Simulation summary

scheelite zirconium germanate
functional: r2SCAN+rVV10
volume: 10.4 Å³ per atom
measured: volume 10.41 Å³/atom (diffraction)

Sr$_6$Nb$_7$O$_{21}$ (space group R-3)
functional: r2SCAN+rVV10
ρ$_{calc}$: 5.58 g/cm3
energy above the convex hull of competing phases: 1 meV/atom
atomisation energy per atom: 6.67 eV/atom
electronic density of states at the Fermi level N(E$_F$): 0.22 per eV per atom

kagome Fe$_3$Sn$_2$ (space group R-3m)
functional: r2SCAN, from the optical spectrum
conduction-electron plasma energy: 3.89 eV

Fe7Ir (space group Im-3m)
functional: time-dependent r2SCAN
energy loss at the strongest EEL peak by time-dependent density functional theory: 25.4 eV

ZrGe$_2$O$_6$ (space group P-31m)
functional: r2SCAN+rVV10
G: 127 GPa
modulus of elasticity in tension: 324 GPa

HfTa$_3$C$_4$ (space group Cmmm)
functional: r²SCAN
incompressibility: 317 GPa

monoclinic sodium antimony disulfide
functional: HSE06, on the structure from r2SCAN+rVV10, of the electrons alone, at long wavelengths
HSE06-calculated refractive-index anisotropy Δn: 0.532
n$_{HSE06}$: 2.638

Al8BiAs7 (space group F-43m)
functional: r²SCAN
magnetic moment per atom: 0.00 μ_B/atom

Cd$_3$Se$_2$S (space group Cmc2$_1$)
functional: AMSET without the carriers' screening of phonons (r2SCAN's bands fitted to HSE06's, with spin-orbit coupling)
Fröhlich scattering fraction for electrons in the impurity-free crystal at 600 K: 96 %
best-to-worst-axis S²σ ratio at 600 K from AMSET, at the electron concentration that maximizes the best-axis S²σ: 1.1
AMSET-calculated best-axis power factor (PF) at 600 K, maximized over electron concentration: 3.9 μW/(cm K²)
n-type electrical conductivity from AMSET at a carrier density of 10¹⁹ cm⁻³ and T = 600 K: 153 S/cm
μ$_n$ from AMSET at 600 K and 10¹⁹ electrons/cm³: 95 cm²/Vs

Ca2Mn3O8 (space group C2/m)
functional: r2SCAN+U, from the elastic constants
compressional wave speed in the polycrystal: 7.47 km/s
shear-wave speed in the polycrystal: 3.96 km/s
Debye characteristic temperature from elastic data: 579 K

GaNb$_3$O$_9$ (space group Pmc2$_1$)
functional: HSE06, with a core hole and no reference
average O 1s binding energy (HSE06, core hole): 526.50 eV

Pt2In3 (space group P-3m1)
functional: vdW-DF-cx
ρ$_{calc}$: 12.23 g/cm3
energy above the convex hull of competing phases: -6 meV/atom
electronic density of states at the Fermi level N(E$_F$): 0.23 per eV per atom